Computed values

formula & space group & system & method & remark & result & experimental value \\
\hline
BaInBO$_{3}$F$_{2}$ & P-62c, #190 & - & SevenNet-0 (machine-learned potential) & - & G$_{Hill}$ 21.87 GPa; E$_{VRH}$ 58.18 GPa; elastic modulus C$_{11}$ 103.3 GPa; elastic modulus C$_{12}$ 70.11 GPa; elastic modulus C$_{13}$ 27.91 GPa; elastic modulus C$_{33}$ 77.24 GPa & - \\
YSc$_{2}$InN$_{4}$ & P2/m, #10 & - & MACE-MPA-0 (machine-learned potential) & - & G$_{Hill}$ 121.4 GPa; E$_{VRH}$ 295.4 GPa; Poisson's ratio from the Hill-averaged bulk and shear moduli 0.216; polycrystalline longitudinal sound velocity 7.638 km s⁻¹; aggregate shear-wave velocity V$_{S}$ 4.594 km s⁻¹; Debye temperature (elastic) 649.8 K & - \\
TaMo$_{3}$C$_{4}$ & Pm-3m, #221 & on the lattice of TaTi3C4 & SevenNet-0 (machine-learned potential) & - & G$_{Hill}$ 55.04 GPa; E$_{VRH}$ 156.6 GPa; elastic modulus C$_{11}$ 494.8 GPa; elastic modulus C$_{12}$ 257.8 GPa; elastic modulus C$_{44}$ 31.05 GPa; Poisson's ratio from the Hill-averaged bulk and shear moduli 0.422 & - \\
zinc blende Si$_{0.5}$Ge$_{0.5}$ & - & - & r2SCAN & - & G$_{Hill}$ 63.73 GPa; E$_{VRH}$ 153.3 GPa; elastic modulus C$_{11}$ 150.1 GPa; elastic modulus C$_{12}$ 54.03 GPa; elastic modulus C$_{44}$ 76.99 GPa & - \\
Al$_{4}$PN$_{3}$ & P-43m, #215 & - & PET-OMAD-S (machine-learned potential) & - & G$_{Hill}$ 71.63 GPa; E$_{VRH}$ 186.6 GPa; elastic modulus C$_{11}$ 216.3 GPa; elastic modulus C$_{12}$ 128.1 GPa; elastic modulus C$_{44}$ 99.13 GPa; Poisson's ratio from the Hill-averaged bulk and shear moduli 0.302 & - \\
Na$_{2}$Ba$_{6}$BiSbO$_{12}$ & R-3, #148 & - & SevenNet-l3i5 (machine-learned potential) & - & G$_{Hill}$ 38.44 GPa; E$_{VRH}$ 98.94 GPa; elastic modulus C$_{11}$ 135.6 GPa; elastic modulus C$_{12}$ 62.61 GPa; elastic modulus C$_{13}$ 40.99 GPa; elastic modulus C$_{33}$ 137.9 GPa & - \\
IrCo$_{3}$Si$_{4}$ & R3, #146 & - & GFN1-xTB (tight binding) & - & G$_{Hill}$ 62.93 GPa; E$_{VRH}$ 168.3 GPa; elastic modulus C$_{11}$ 260.9 GPa; elastic modulus C$_{12}$ 138.1 GPa; elastic modulus C$_{13}$ 129.9 GPa; elastic modulus C$_{33}$ 236.3 GPa & - \\
ordered W$_{0.25}$Mo$_{0.75}$N & P-3m1, #164 & - & PET-OMat-S (machine-learned potential) & - & G$_{Hill}$ 201.4 GPa; E$_{VRH}$ 509.0 GPa; elastic modulus C$_{11}$ 592.7 GPa; elastic modulus C$_{12}$ 240.3 GPa; elastic modulus C$_{13}$ 212.1 GPa; elastic modulus C$_{33}$ 725.6 GPa & - \\
cubic barium titanate & Pm-3m, #221 & - & rigid-ion Morse (force field) & - & G$_{Hill}$ 87.76 GPa; E$_{VRH}$ 223.2 GPa; elastic modulus C$_{11}$ 227.5 GPa; elastic modulus C$_{12}$ 130.5 GPa; elastic modulus C$_{44}$ 130.5 GPa & Young's modulus 120 GPa (cubic, ceramic, above Tc), C11 214 GPa (cubic), C12 140 GPa (cubic), C44 108 GPa (cubic, single crystal, paraelectric phase); BaTiO3 (P4mm): shear modulus 37 GPa (298 K) \\
Co$_{3}$B (tricobalt boride) & P-3m1, #164 & - & PET-OMat-S (machine-learned potential) & - & G$_{Hill}$ 62.73 GPa; E$_{VRH}$ 170.0 GPa; elastic modulus C$_{11}$ 241.4 GPa; elastic modulus C$_{12}$ 131.0 GPa; elastic modulus C$_{13}$ 190.9 GPa; elastic modulus C$_{33}$ 339.4 GPa & Co3B (amorphous): Young's modulus 176.5 GPa (293 K) \\
PbSe (lead selenide) & Cmcm, #63 & - & GFN1-xTB (tight binding) & doubtful: it relaxed to a cell whose proportions differ from the given one's by over 8% & G$_{Hill}$ 26.39 GPa; E$_{VRH}$ 67.65 GPa; energy relative to the rock-salt phase -12.34 meV per atom; Poisson's ratio from the Hill-averaged bulk and shear moduli 0.282 & PbSe (Fm-3m): shear modulus 25.4 GPa; PbSe (rock salt, Fm-3m): Young's modulus 65.2 GPa (ultrasonic sound velocity), Poisson's ratio 0.29 (ultrasonic sound velocity) \\
TaNbAs2 & Imm2 & - & LDA & - & G$_{Hill}$ 100.7 GPa; E$_{VRH}$ 257.4 GPa; Poisson's ratio from the Hill-averaged bulk and shear moduli 0.278; polycrystalline longitudinal sound velocity 5.584 km s⁻¹; aggregate shear-wave velocity V$_{S}$ 3.098 km s⁻¹; Debye temperature (elastic) 401.5 K & - \\
Ba2HgTeO6 & Fm-3m & - & PBEsol & - & G$_{Hill}$ 33.29 GPa; E$_{VRH}$ 91.33 GPa; elastic modulus C$_{11}$ 150.3 GPa; elastic modulus C$_{12}$ 102.7 GPa; elastic modulus C$_{44}$ 41.68 GPa; polycrystalline longitudinal sound velocity 4.611 km s⁻¹ & - \\
TiSiC$_{2}$ & P6$_{3}$mc, #186 & on the lattice of HfSiC2 & PET-OMAD-S (machine-learned potential) & - & G$_{Hill}$ 76.56 GPa; E$_{VRH}$ 187.5 GPa; elastic modulus C$_{11}$ 236.0 GPa; elastic modulus C$_{12}$ 43.61 GPa; elastic modulus C$_{13}$ 62.05 GPa; elastic modulus C$_{33}$ 213.4 GPa & - \\
ordered In$_{0.75}$Ga$_{0.25}$P & P-43m, #215 & on the lattice of In3GaAs4 & SevenNet-0 (machine-learned potential) & - & G$_{Hill}$ 27.26 GPa; E$_{VRH}$ 64.18 GPa; elastic modulus C$_{11}$ 65.92 GPa; elastic modulus C$_{12}$ 16.73 GPa; elastic modulus C$_{44}$ 29.20 GPa; Poisson's ratio from the Hill-averaged bulk and shear moduli 0.177 & - \\
ordered Mg$_{0.5}$Zn$_{0.5}$GeO$_{3}$ & R3, #146 & - & SevenNet-l3i5 (machine-learned potential) & - & G$_{Hill}$ 70.52 GPa; E$_{VRH}$ 184.6 GPa; elastic modulus C$_{11}$ 316.3 GPa; elastic modulus C$_{12}$ 133.5 GPa; elastic modulus C$_{13}$ 78.54 GPa; elastic modulus C$_{33}$ 254.6 GPa & - \\
ordered HgS$_{0.5}$Te$_{0.5}$ & P3m1, #156 & on the lattice of Cd2STe & PBEsol & doubtful & G$_{Hill}$ 8.11 GPa; E$_{VRH}$ 23.16 GPa; elastic modulus C$_{11}$ 66.78 GPa; elastic modulus C$_{12}$ 48.17 GPa; elastic modulus C$_{13}$ 39.89 GPa; elastic modulus C$_{33}$ 87.44 GPa & - \\
CoNi$_{2}$B$_{3}$ & C2/m, #12 & - & PET-OMat-S (machine-learned potential) & - & G$_{Hill}$ 116.0 GPa; E$_{VRH}$ 304.3 GPa; energy relative to the ordered Amm2 structure -1.354 meV per atom; Poisson's ratio from the Hill-averaged bulk and shear moduli 0.311; polycrystalline longitudinal sound velocity 7.635 km s⁻¹; aggregate shear-wave velocity V$_{S}$ 3.995 km s⁻¹ & - \\
anti-K2NiF4-type Ba$_{4}$Bi$_{2}$O & - & - & PET-OMat-S+D3(BJ) (machine-learned potential) & - & G$_{Hill}$ 19.85 GPa; E$_{VRH}$ 49.94 GPa; elastic modulus C$_{11}$ 67.55 GPa; elastic modulus C$_{12}$ 20.14 GPa; elastic modulus C$_{13}$ 19.64 GPa; elastic modulus C$_{33}$ 56.84 GPa & - \\
Nb$_{6}$AlSiC$_{4}$ & P-6m2, #187 & - & PET-MAD-S 1.6 (machine-learned potential) & - & G$_{Hill}$ 112.4 GPa; E$_{VRH}$ 284.3 GPa; elastic modulus C$_{11}$ 315.6 GPa; elastic modulus C$_{12}$ 111.7 GPa; elastic modulus C$_{13}$ 164.6 GPa; elastic modulus C$_{33}$ 302.7 GPa & - \\
GdGa$_{3}$O$_{6}$ & C2/m, #12 & - & MACE-MPA-0 (machine-learned potential) & - & G$_{Hill}$ 54.84 GPa; E$_{VRH}$ 142.0 GPa; Poisson's ratio from the Hill-averaged bulk and shear moduli 0.295; polycrystalline longitudinal sound velocity 5.619 km s⁻¹; aggregate shear-wave velocity V$_{S}$ 3.030 km s⁻¹; Debye temperature (elastic) 429.9 K & - \\
rock salt silver iodide & - & - & PET-OMat-S (machine-learned potential) & - & G$_{Hill}$ 11.19 GPa; E$_{VRH}$ 30.33 GPa; elastic modulus C$_{11}$ 50.35 GPa; elastic modulus C$_{12}$ 27.23 GPa; elastic modulus C$_{44}$ 10.95 GPa; Poisson's ratio from the Hill-averaged bulk and shear moduli 0.355 & AgI (β, P63mc): shear modulus 4.4 GPa, Young's modulus 12 GPa, Poisson's ratio 0.4 \\
ordered AlAs$_{0.25}$P$_{0.25}$Sb$_{0.5}$ & Pm, #6 & - & PET-MAD-S 1.6 (machine-learned potential) & - & G$_{Hill}$ 34.94 GPa; E$_{VRH}$ 87.85 GPa; Poisson's ratio from the Hill-averaged bulk and shear moduli 0.257; empirical-model Hv 5.276 GPa; polycrystalline longitudinal sound velocity 5.342 km s⁻¹; aggregate shear-wave velocity V$_{S}$ 3.054 km s⁻¹ & - \\
Nb4MoCN4 & R3m & - & PET-OMat-S (machine-learned potential) & - & G$_{Hill}$ 81.71 GPa; E$_{VRH}$ 219.7 GPa; elastic modulus C$_{11}$ 307.4 GPa; elastic modulus C$_{12}$ 149.3 GPa; elastic modulus C$_{13}$ 224.4 GPa; elastic modulus C$_{33}$ 370.3 GPa & - \\
NaCl-type indium arsenide & - & - & MACE-MPA-0 (machine-learned potential) & - & G$_{Hill}$ 26.87 GPa; E$_{VRH}$ 70.61 GPa; elastic modulus C$_{11}$ 123.1 GPa; elastic modulus C$_{12}$ 33.33 GPa; elastic modulus C$_{44}$ 18.81 GPa; Poisson's ratio from the Hill-averaged bulk and shear moduli 0.314 & InAs (F-43m): shear modulus 29.5 GPa (isotropic average of measured elastic constants), Young's modulus 74 GPa, Poisson's ratio 0.3 \\
NaLaHf$_{2}$O$_{6}$ & P4/mmm, #123 & - & PBE & - & G$_{Hill}$ 85.05 GPa; E$_{VRH}$ 218.4 GPa; elastic modulus C$_{11}$ 323.8 GPa; elastic modulus C$_{12}$ 64.60 GPa; elastic modulus C$_{13}$ 99.48 GPa & - \\
Cu$_{2}$HgSiTe$_{4}$ & Aem2, #39 & - & LDA & - & G$_{Hill}$ 23.60 GPa; E$_{VRH}$ 62.51 GPa; largest normal-mode wavenumber at the simulation cell's Brillouin-zone center 335.7 cm⁻¹; energy relative to the ordered I-42m structure 21.22 meV per atom; Poisson's ratio from the Hill-averaged bulk and shear moduli 0.325; polycrystalline longitudinal sound velocity 3.700 km s⁻¹ & - \\
Fe$_{2}$CoNi & I-4m2, #119 & - & PET-OMat-S (machine-learned potential) & - & G$_{Hill}$ 41.71 GPa; E$_{VRH}$ 115.3 GPa; elastic modulus C$_{11}$ 196.7 GPa; elastic modulus C$_{12}$ 188.3 GPa; elastic modulus C$_{13}$ 131.2 GPa; elastic modulus C$_{33}$ 188.7 GPa & - \\
MgZn2SeTe2 & Cm & - & MACE-MPA-0 (machine-learned potential) & - & G$_{Hill}$ 18.12 GPa; E$_{VRH}$ 47.60 GPa; Poisson's ratio from the Hill-averaged bulk and shear moduli 0.314; polycrystalline longitudinal sound velocity 3.790 km s⁻¹; aggregate shear-wave velocity V$_{S}$ 1.975 km s⁻¹; Debye temperature (elastic) 213.8 K & - \\
Au & Fm-3m & - & PET-OMAD-S (machine-learned potential) & - & G$_{Hill}$ 17.57 GPa; E$_{VRH}$ 50.86 GPa; elastic modulus C$_{11}$ 176.6 GPa; elastic modulus C$_{12}$ 152.9 GPa; elastic modulus C$_{44}$ 22.94 GPa; Poisson's ratio from the Hill-averaged bulk and shear moduli 0.447 & shear modulus 27 GPa (approximate value), Young's modulus 77 GPa (298 K, commercial purity), C11 201.6 GPa (single crystal, 0 K), C12 162 GPa (cubic, single crystal, 298 K, adiabatic), C44 41.5 GPa (fcc, single crystal, 298 K), Poisson's ratio 0.44 (293 K) \\
ordered InAs$_{0.5}$Sb$_{0.5}$ & P3m1, #156 & - & PBE & doubtful & G$_{Hill}$ 19.72 GPa; E$_{VRH}$ 51.03 GPa; elastic modulus C$_{11}$ 68.08 GPa; elastic modulus C$_{12}$ 32.75 GPa; elastic modulus C$_{13}$ 21.21 GPa; elastic modulus C$_{33}$ 84.51 GPa & - \\
h-scandium nitride & P6$_{3}$/mmc, #194 & - & PET-MAD-S 1.6 (machine-learned potential) & - & G$_{Hill}$ 67.18 GPa; E$_{VRH}$ 176.0 GPa; Poisson's ratio from the Hill-averaged bulk and shear moduli 0.310 & - \\